Within PBE+D3, L21 Rh2CuSn is found to have a heat of formation of -0.37 eV/atom.
AlB2-type NbB2 (P6/mmm) was studied in MS2, where its heat of formation equals -0.70 eV/atom. In the lab, NbB2 (P6/mmm) shows a formation enthalpy of -251.2 kJ/mol (298 K).
Within PBE0, sperrylite (platinum diarsenide) is found to have a polycrystalline shear modulus G of 106 GPa, an E_iso of 262 GPa, a Poisson's ratio of a randomly oriented polycrystal of 0.231, an elastic tensor component C11 of 355 GPa, an elastic tensor component C12 of 66.0 GPa and an elastic tensor component C13 of 66.0 GPa.
Within r2SCAN+U, BaNd2CuO5 (P4/mbm) is found to have a V/N of 14.6 A^3/atom. Experimentally, BaNd2CuO5 (P4/mbm) has a volume of 14.52 Å³/atom (diffraction).
KEuPSe4 (P2_1/m) was studied in optB86b-vdW, where its spin moment per Eu atom equals 6.74 μ_B.
Ruddlesden-Popper distrontium titanate (I4/mmm) was studied in revPBE+D3 (remark: of the electrons alone, at long wavelengths), where its n equals 2.22 and its birefringence Δn equals 0.0673.
NbCo3 (P6_3mc) was studied in optB88-vdW, where its a equals 4.698 Å and its length of lattice vector c equals 15.411 Å.
LuNiSi3 (Cmmm) was studied in optB88-vdW, where its heat of formation equals -0.59 eV/atom.